{"compound": "NiP", "space_group": "Cmcm, No. 63", "experimental value": "NiP (Pbca): volume = 12.72 Å³/atom (diffraction)", "method": "DFT (r2SCAN)", "average volume per atom [Å³ per atom]": 12}
{"compound": "VAu3", "space_group": "Pm-3m", "method": "DFT (r2SCAN)", "remark": "without LO-TO splitting", "maximum zone-center phonon frequency (no LO-TO splitting) [cm-1]": 168}
{"compound": "HfRhPt", "space_group": "P6₃/mmc, No. 194", "method": "hybrid DFT (HSE06)", "bulk modulus B [GPa]": 220}
{"compound": "CaZnGe", "space_group": "P4/nmm, No. 129", "method": "DFT (PBEsol)", "elastic tensor component C33 [GPa]": 97.90, "elastic tensor component C44 [GPa]": 37.92, "Poisson's ratio (Voigt–Reuss–Hill average)": 0.229, "polycrystalline P-wave velocity [km s⁻¹]": 4.730, "transverse elastic wave velocity in the polycrystal [km s⁻¹]": 2.804, "Debye temperature Θ_D from the average sound velocity [K]": 338.1}